| Crystal | Space group | Case | measured | Functional | Remark | Bulk modulus [GPa] |
|---|---|---|---|---|---|---|
| Pd4In3Sn2Sb (palladium indium tin antimonide) | #156 | - | - | SevenNet-l3i5 (machine-learned potential) | - | 80 |
| Sc3SnO2 | P63/mmc | on the lattice of Sc3SnN2 | - | DFT-PBEsol | - | 120 |
| rock-salt GaTe | Fm-3m | - | GaTe (C2/m): bulk modulus = 30 GPa (lattice constants under pressure) | DFT-PBEsol | - | 59 |
| intermetallic PtNiCuAl | #47 | - | - | PET-OMat-S (machine-learned potential) | - | 179 |
| Ca2BiI (calcium bismuth iodide) | #123 | - | - | WC | - | 34 |
| BaSrCdP2 | Cmc21 | - | - | SevenNet-l3i5 (machine-learned potential) | - | 41 |
| TaGeBi | #129 | - | - | PET-OMat-S (machine-learned potential) | - | 112 |
| intermetallic CoPd | #51 | at 20 GPa | - | EAM (force field) | - | 280 |
| intermetallic HfZr3Ti3Mg | #156 | - | - | PET-MAD-S 1.6 (machine-learned potential) | - | 81 |
| Al3Ga3N5As | P3m1 | - | - | SevenNet-0 (machine-learned potential) | - | 78 |
| intermetallic Mn2PtPdNi2 | #123 | - | - | DFT-r2SCAN | - | 170 |
| Al4CN2O | #121 | - | - | DFT-PBEsol | - | 180 |
| intermetallic La3Pd4Ag4 | #71 | - | - | DFT-PBEsol | - | 95 |
| kaliochalcite (KH3Cu2S2O10) | - | - | - | SevenNet-0 (machine-learned potential) | - | 40 |
| MgSb2O6 (magnesium antimonate) | #162 | - | - | DFT-HSE06 | - | 129 |
| intermetallic MnPd2Ni | #123 | - | - | PET-OMat-S (machine-learned potential) | not the ground state | 109 |
| FePd5Sb (iron palladium antimonide) | #123 | - | - | DFT-PBEsol | - | 169 |
| Pd5Cu | P-62m | - | - | DFT-PBEsol | - | 196 |
| HfZr5N6 | P-62m | - | - | SevenNet-0 (machine-learned potential) | - | 195 |
| ordered CdSe0.125S0.375Te0.5 | #5 | - | - | PET-OMat-S (machine-learned potential) | - | 41 |
| Nb2PdS4 | C2/m | - | - | PET-MAD-S 1.6 (machine-learned potential) | - | 87 |
| PbPtO3 (lead platinum oxide) | #63 | - | - | MACE-MPA-0 (machine-learned potential) | - | 83 |
| BaSn2O5 (barium tin oxide) | #12 | - | - | PET-OMat-S (machine-learned potential) | - | 85 |
| Zr4CoSi4 (zirconium cobalt silicide) | #12 | - | - | PET-OMat-S (machine-learned potential) | - | 144 |
| intermetallic Ba2Pd2Ag | #15 | - | - | MACE-MPA-0 (machine-learned potential) | - | 41 |
| intermetallic Pt2NiAgCo8 | #10 | - | - | MACE-MPA-0 (machine-learned potential) | - | 199 |
| La3In3Se2S4 | #1 | - | - | PET-OMAD-S (machine-learned potential) | - | 28 |
| ordered Sc2Si0.5Ge0.5S | #65 | - | - | PET-MAD-S 1.6 (machine-learned potential) | - | 82 |
| BaAl2TiO6 (barium aluminum titanium oxide) | #148 | - | - | SevenNet-l3i5+D3(BJ) (machine-learned potential) | - | 114 |
| In3AlO (indium aluminum oxide) | #221 | - | - | MACE-MPA-0 (machine-learned potential) | - | 32 |
| intermetallic Ag4Cu3Al | #139 | on the lattice of Pt4Cu3Al | - | PET-OMAD-S (machine-learned potential) | - | 184 |
| Zr2CoPdSi2 (zirconium cobalt palladium silicide) | #12 | - | - | DFT-HSE06 | - | 181 |